DFT results

r²SCANh gives LuFeO$_{3}$ orthoferrite (geometry: r2SCAN+U) a calculated VBM–CBM gap of 3.12 eV. Experimentally, it has an optical gap of 2.06 eV (orthorhombic perovskite, powder, UV-visible absorbance).
QSGW with the vertex predicts that o-SiP (geometry from r2SCAN plus rVV10 nonlocal correlation) has a calculated VBM–CBM gap of 2.12 eV. As measured, it has a band gap of 1.71 eV.
G0W0@HSE06 predicts that La3 Lu1 Se6 (space group Pnnm) (geometry from r2SCAN plus rVV10 nonlocal correlation) has a calculated VBM–CBM gap of 1.40 eV. Experiment gives it a band gap of 1.26 eV (powder, diffuse reflectance).
LC-ωPBE predicts that Ag8GeS6 (space group Pna21) (on the r2SCAN structure) has a calculated VBM–CBM gap of 6.38 eV. Experiment gives it a band gap of 1.39 eV (single crystal, photocurrent quantum yield spectra).
optB86b-vdW gives Ba6Al4(B6O13)(B6O14)(BO3)2 (space group P-1) a calculated VBM–CBM gap of 4.61 eV.
r²SCAN+D4 predicts that Al2 Be1 O4 (space group Pnma) has a calculated VBM–CBM gap of 7.44 eV. As measured, Al2 Be1 O4 (Pnma) has a band gap of 9.0 eV (single crystal, 300 K, estimate from VUV reflection and luminescence excitation spectra).
PBE+D3 gives claudetite (As$_{2}$O$_{3}$) (space group P2$_{1}$/c) a calculated VBM–CBM gap of 3.80 eV. In the lab, it shows a band gap of 4.0 eV (monoclinic).
revPBE+D3 gives orthorhombic Al$_{2}$W$_{3}$O$_{12}$ (remark: D3 may have made this false) a calculated VBM–CBM gap of 4.53 eV.
optB88-vdW predicts that α-AgGaO$_{2}$ has a calculated VBM–CBM gap of 0.63 eV. When it is measured, the band gap is 2.38 eV (α, delafossite).
HSE06, corrected for spin-orbit coupling predicts that B3 Ba6 S12 Sb1 (space group P2$_{1}$/c) has a calculated VBM–CBM gap of 3.40 eV.
HSE06+D3 predicts that B1 MgS has a calculated VBM–CBM gap of 3.93 eV.
B3LYP predicts that M'-type YTaO$_{4}$ has a calculated VBM–CBM gap of 6.09 eV. As measured, it has a band gap of 5.1 eV (powder, absorption edge and luminescence excitation).
HISS predicts that chalcopyrite CdGeAs$_{2}$ (space group I$\bar{4}$2d) (geometry from r2SCAN plus rVV10 nonlocal correlation) has a calculated VBM–CBM gap of 0.85 eV. In the lab, it shows a band gap of 0.53 eV.
HSE predicts that Ba3Tb2P4S16 (space group Pbcn) (on the r2SCAN structure) (remark: 4f levels left out) has a calculated VBM–CBM gap of 3.39 eV.
r²SCAN0 predicts that In3 Ru1 (space group P4$_{2}$/mnm) has a calculated VBM–CBM gap of 1.28 eV.
G0W0@r²SCAN+U with spin-orbit coupling gives Mn1 P1 Se3 (space group R$\bar{3}$) (geometry from r2SCAN plus rVV10 nonlocal correlation) a calculated VBM–CBM gap of 2.89 eV. Experiment gives it an optical gap of 2.5 eV.